GGA-PBEsol run on InGaSb2 [P3m1], (11-20) surface, 6.7 Å film finished: CBM depth below vacuum = 4.5 eV
rVV10 run on In5P2As3 [R3m], (11-20) surface, 8.6 Å film finished: calculated bandgap energy = 0.8 eV; vs measured: In5P2As3 (alloy, F-43m): band gap = 0.79 eV (film, 77 K, photoluminescence)
MACE-MPA-0 (machine-learned potential) run on ZnMg₂CdO₄ [Amm2] finished: transverse elastic wave velocity in the polycrystal = 2.529 km/s, Debye temperature from elastic wave velocities = 351.9 K
optB88-vdW run on MoWSe₄ [Pmma], two-dimensional (2D) nanosheet, 1 monolayer finished: calculated Eg^dir = 1.591 eV; vs measured: bulk MoWSe4 (alloy, P63/mmc): smallest direct gap = 1.6 eV (80 K, reflectance)
GGA-PBEsol run on Al₃GaP₂As₂ [P1] finished: a = 3.938 Å, lattice parameter b = 6.817 Å, c-axis length = 6.821 Å
HSE06@PBE run on Zn₂CdMgO₄ [P3m1] finished: calculated Eg^dir = 2.040 eV
GGA-PBE run on Co2GeSi [P21], (100) surface, 13.6 Å film finished: E_surf = 1.4 J/m^2
EAM (force field) run on L12 Au₃Pt finished: Debye temperature from elastic wave velocities = 167.1 K